[PBE0-1/3] stannite Cu₂CdSnS₄ (remark: doubtful): computed largest energy gap near the Fermi level = 2.574 eV; vs experimental value: band gap 1.45 eV
[r2SCAN] As1 P1, Zn_As in a sheet, 1 out of 16 (remark: doubtful: a missing or small moment may come from starting with too little spin, or none): computed largest energy gap near the Fermi level = 1.615 eV, computed gap between the highest occupied and lowest unoccupied levels = 0.000 eV